Computed values

| crystal | space group | system | theory | remark | calculated direct band gap [eV] | experimental value |
|---|---|---|---|---|---|---|
| Mn₄Nb₂O₉ | P-3c1, #165 | - | PBE0 | - | 4.40 | - |
| chalcopyrite silver aluminum sulfide | I-42d, #122 | single point on the r2SCAN geometry | HISS | - | 3.74 | band gap 3.13 eV (chalcopyrite) |
| double perovskite cesium sodium bismuth chloride | - | at the r2SCAN+rVV10 geometry | G₀W₀@r²SCAN, plus r²SCAN's shift by spin-orbit coupling | - | 5.52 | - |
| Co₃Al₂Si₃O₁₂ | Ia-3d, #230 | - | BLYP | - | 1.08 | - |
| zirconium tetrachloride | P2/c, #13 | - | vdW-DF-cx | - | 3.63 | - |
| calcite-type GaBO3 | R-3c | - | AM05 | - | 4.17 | - |
| NiNb2O6 | Pbcn | - | HSE06+D3 | D3 may have made this false | 4.51 | band gap 2.2 eV (columbite-type orthorhombic) |
| pyrite-type zinc disulfide | - | - | r²SCANh | - | 2.73 | - |
| perovskite praseodymium scandate | - | single point on the r2SCAN geometry | HLE17 | 4f levels left out | 4.64 | band gap 4.74 eV |
| c-Zr3N4 | I-43d | on the r2SCAN structure | QSGW | - | 1.96 | band gap 1.6 eV (cubic Th3P4 type, direct; spectroscopy combined with theory, soft X-ray spectroscopy) |
| α-copper(I) azide | - | single point on the r2SCAN geometry | hybrid DFT (HSE06) | - | 2.35 | band gap 4.17 eV |
| cesium antimony bromide | P-3m1, #164 | at the r2SCAN+rVV10 geometry | G₀W₀@PBE | - | 3.05 | optical gap 2.3 eV (powder) |
| YSAG (yttrium scandium aluminum garnet) | - | single point on the r2SCAN geometry | HISS | - | 7.03 | band gap 6.0 eV (garnet, 298 K) |
| kieserite-type FeSO₄·H₂O | - | - | r²SCANh | - | 3.11 | - |
| Ba₆BiB₃S₁₂ | P2₁/c, #14 | at the r2SCAN+rVV10 geometry | r²SCAN0 | - | 4.38 | - |
| β-NaFeO2-type lithium thiogallate | - | - | PBE0 | - | 4.94 | band gap 4.15 eV (orthorhombic Pna21, single crystal, optical absorption) |
| rhombohedral chromium tribromide | - | - | r²SCANh | - | 3.00 | optical gap 1.68 eV (4.2 K, optical absorption) |
| Ca₅(BO₃)₃F | Cm, #8 | single point on the r2SCAN geometry | QSGW with the vertex | - | 8.62 | - |
| gamma-cesium lead iodide | Pnma, #62 | - | HSE06+D3 | - | 2.30 | - |
| fluorite-type strontium chloride | - | - | MS2 | - | 6.01 | band gap 7.5 eV (Cl K and L2) |
| wurtzite AlN | P63mc | on the r2SCAN structure | HSE06 with spin-orbit coupling | - | 5.60 | band gap 6.3 eV (wurtzite, 298 K) |
| Rb₃Nb₂AsSe₁₁ | Cc, #9 | - | B3LYP | - | 2.50 | - |
| CdP4 | P21/c | on the r2SCAN structure | HISS | - | 1.45 | band gap 0.91 eV |
| PbCl2-type ThS2 | Pnma | - | DFT (r2SCAN) | - | 1.42 | - |